Computed values

Calculations on orthorhombic NbFeSi (Pnma, no. 62) with r2SCAN yield an enthalpy of formation of -0.56 eV per atom.
With r2SCAN+rVV10, we obtain for orthorhombic Lu2Ir2Si (Immm, no. 71) an enthalpy of formation of -1.03 eV per atom.
With r2SCAN, we obtain for Ca3Cu2N3 (I4/mmm) an enthalpy of formation of -0.68 eV per atom.
Calculations on cubic PoO2 (Fm-3m, no. 225) with r2SCAN yield an enthalpy of formation of -1.02 eV per atom. In the lab, PoO2 (Fm-3m) shows a formation enthalpy of -60 kcal/mol (298 K).
Calculations on monoclinic NiCr2Se2S2 (C2/m, no. 12) with r2SCAN yield an enthalpy of formation of -0.77 eV per atom.
Calculations on orthorhombic Pb2OF2 (Ibam, no. 72) with r2SCAN+rVV10 yield an enthalpy of formation of -2.01 eV per atom.
Calculations on LiHf2VN4 (I-4m2) with PBEsol yield an enthalpy of formation of -1.45 eV per atom.
With r2SCAN, we obtain for orthorhombic CaAsN (Pnma, no. 62) an enthalpy of formation of -0.70 eV per atom.
Calculations on monoclinic KVMoO6 (Cc, no. 9) with r2SCAN yield an enthalpy of formation of -2.33 eV per atom.
With r2SCAN+rVV10, we obtain for CsNaTe (P4/nmm) an enthalpy of formation of -1.24 eV per atom.
With r2SCAN+rVV10, we obtain for tetragonal RbCdIn7 (P4/mmm, no. 123) an enthalpy of formation of -0.07 eV per atom.
With r2SCAN+rVV10, we obtain for cubic Li3Au (Fm-3m, no. 225) an enthalpy of formation of -0.35 eV per atom.
Calculations on tetragonal SrMnSbF (P4/nmm, no. 129) with r2SCAN yield an enthalpy of formation of -2.06 eV per atom.
With HSE06, we obtain for trigonal MgBe2P2 (P-3m1, no. 164) an enthalpy of formation of -0.57 eV per atom.
With r2SCAN+rVV10, we obtain for hexagonal Na5CaSnSb (P-6m2, no. 187) an enthalpy of formation of -0.46 eV per atom.
Calculations on orthorhombic Ca2SnO4 (Pbam, no. 55) with HSE06 yield an enthalpy of formation of -2.53 eV per atom.
Calculations on orthorhombic CsAcZr2O6 (Pmma, no. 51) with r2SCAN yield an enthalpy of formation of -3.46 eV per atom.
With r2SCAN+D4, we obtain for orthorhombic SbI3 (Pnma, no. 62) an enthalpy of formation of -0.33 eV per atom. Experimentally, SbI3 (R-3) has a formation enthalpy of -100 kJ/mol (at 298 K).
With r2SCAN, we obtain for Ga2(HPO3)3·4H2O (P21) an enthalpy of formation of -1.52 eV per atom.
Calculations on trigonal NiSbTe (P3m1, no. 156) with r2SCAN+rVV10 yield an enthalpy of formation of -0.20 eV per atom.
With r2SCAN, we obtain for rhombohedral BiCl3 (R-3c, no. 167) an enthalpy of formation of -1.14 eV per atom. In experiments on BiCl3 (phase not stated), the formation enthalpy is -379.1 kJ/mol (298 K).
With r2SCAN, we obtain for ScZrCN (P4/mmm) an enthalpy of formation of -1.54 eV per atom.
With r2SCAN, we obtain for tetragonal KAuS2 (P4/mbm, no. 127) an enthalpy of formation of -0.70 eV per atom.
With r2SCAN, we obtain for YbZnGa (P63/mmc) an enthalpy of formation of -0.54 eV per atom.
With PBE, we obtain for cubic MoRuBe2 (Fm-3m, no. 225) an enthalpy of formation of 0.03 eV per atom.
With r2SCAN, we obtain for Ag2CdZn (P4/mmm) an enthalpy of formation of -0.05 eV per atom.
With r2SCAN, we obtain for orthorhombic LuTcB4 (Cmmm, no. 65) an enthalpy of formation of -0.69 eV per atom.
With PBEsol, we obtain for rhombohedral ScTiN2 (R-3m, no. 166) an enthalpy of formation of -2.01 eV per atom.
Calculations on tetragonal MgSb2O6 (P4_2/mnm, no. 136) with r2SCAN yield an enthalpy of formation of -1.95 eV per atom. As measured, it has a formation enthalpy of -1733 kJ/mol (at 298 K, from the Gibbs energy and entropy).
Calculations on rhombohedral BaTl2Bi2Se2 (R-3m, no. 166) with r2SCAN+rVV10 yield an enthalpy of formation of -0.84 eV per atom.
Calculations on spinel MgSc2Se4 (Fd-3m, no. 227) with r2SCAN yield an enthalpy of formation of -1.83 eV per atom.
With r2SCAN, we obtain for AuThN (P4/nmm) an enthalpy of formation of -1.43 eV per atom.